Calculated properties

Crystal	Symmetry	System	Functional	Remark	Result	measured
CuAsO₄	C2/m, monoclinic	-	HSE06+D3(BJ)	-	calculated smallest direct gap 2.458 eV	-
CsPH	C2/m, monoclinic	-	PET-MAD-S 1.6 (machine-learned potential)	-	bulk modulus 11 GPa	-
AuCu₂Li intermetallic	I4̄m2, tetragonal	-	PET-OMAD-S (machine-learned potential)	-	volume 12.9 Å³/atom	-
Ag2MnWO6	R3	-	SevenNet-0+D3(BJ) (machine-learned potential)	-	shear modulus (Hill average) 14.53 GPa; Young's modulus (Hill average) 41.47 GPa; elastic constant C11 157.6 GPa; elastic constant C12 92.14 GPa; elastic constant C13 69.86 GPa; elastic constant C33 105.3 GPa	-
Kr	Fm3̄m, cubic	external pressure of 4.5 GPa	HSE06+BSE	-	binding energy of the lowest direct exciton 0.933 eV; energy of the lowest bright exciton 8.129 eV; refractive index at 589 nm with excitons 1.699	Kr (solid, Fm-3m) at ambient pressure: exciton binding energy = 1.5 eV (Frenkel exciton ground state), refractive index = 1.346 (at 546.1 nm, solid at the triple point)
C₆H₂B₂Cl₂O₄	P1̄, triclinic	-	r2SCAN+D3(BJ)	-	volume 12.8 Å³/atom	volume = 13.04 Å³/atom (100 K, diffraction)
MnFe₂Al intermetallic	I4/mmm, tetragonal	-	GGA-PBEsol	-	lattice constant a 3.974 Å; lattice constant c 5.610 Å; density 7.258 g/cm³; mean distance to the nearest neighbour 2.432 Å	-
Pb₂Mg₆Se₄Te₃S	Fmm2, orthorhombic	-3% (001) biaxial strain, out-of-plane dimension fixed	PBEsol+D3(BJ)	-	mean electron mass 0.36 m_e	-
Sc₃RhNi₂Ge₃ (scandium rhodium nickel germanide)	Amm2, orthorhombic	-	r²SCAN	-	longest distance from Sc to its first shell of neighbours 3.396 Å	-
CaGe₄O₉	C2, monoclinic	+0.5% (010) biaxial strain	MACE-MPA-0 (machine-learned potential)	-	volume 12.7 Å³/atom	-
CaMgNiGa₂ intermetallic	P4/mmm, tetragonal	external pressure of 3 GPa	OFR2	-	volume 18.7 Å³/atom	-
V₂MoO₈ (vanadium molybdenum oxide)	C2/m, monoclinic	-	r²SCAN	-	shortest distance from Mo to its first shell of neighbours 1.855 Å; longest distance from Mo to its first shell of neighbours 1.928 Å	-
Ba₂InBiP (barium indium bismuth phosphide)	P2₁/m, monoclinic	external pressure of 0.5 GPa	GGA-PBEsol	-	density of states within about 0.2 eV of the Fermi level 0.470 states/eV per atom	-
Ru₄Rh₃ intermetallic	I4/mmm, tetragonal	with the lattice vectors of Ru₄Pt₃	r²SCAN	-	mean distance to the nearest neighbour 2.692 Å; mean distance from the Rh site to its 12 nearest neighbours 2.742 Å	-
FeSi (iron silicide)	Pm3̄m, cubic	+1% (111) biaxial strain	vdW-DF3-opt2	-	energy relative to the unstrained cell 2.351 meV/atom; mean in-plane stress, positive in tension 3.668 GPa	-
MoMnGaC	P-3m1	-	PET-OMat-S (machine-learned potential)	without LO-TO splitting	top optical phonon 623 cm-1	-
Mn2AgAl3	P4/mmm	-	GGA-PBEsol	-	orbital moment of the most magnetic element 0.029 μB; Poisson's ratio (Hill average) 0.303; longitudinal speed of sound in a polycrystal 5.868 km/s; transverse speed of sound in a polycrystal 3.117 km/s; elastic Debye temperature 433.2 K	-
GdH₃ (gadolinium hydride)	P6₃/mmc, hexagonal	-2% (0001) biaxial strain	HSE06	-	calculated band gap 0.00 eV	GdH3 (P-3c1): optical gap = 2.55 eV (at an unstated temperature, by optical transmission, on a film)
CsRhS2	R3m	-	HSE06	-	calculated smallest direct gap 2.409 eV; hole mass (harmonic mean over directions) 1.140 m_e; shear modulus (Hill average) 38.46 GPa; Young's modulus (Hill average) 97.42 GPa; elastic constant C11 141.9 GPa; elastic constant C12 47.30 GPa	-
KRbCd2Co2Cl12	C2	-	GGA-PBEsol	-	energy of formation -1.11 eV/atom	-
ZnB₂GeN₄	I4̄2m, tetragonal	-	N12	-	volume 8.1 Å³/atom	-
BaAg₂SiS₃Se	Cmm2, orthorhombic	-	r²SCAN	-	mean electron mass 0.24 m_e	-
WMo₂S₂Se₂Te₂	P3m1, trigonal	-2% (0001) biaxial strain	rVV10	doubtful: the gap is so narrow that the bands may be crossed or inverted	calculated smallest direct gap 0.444 eV	-
KCO₂H	Cmcm, orthorhombic	-1% (100) biaxial strain	HSE06	-	calculated band gap 6.23 eV	-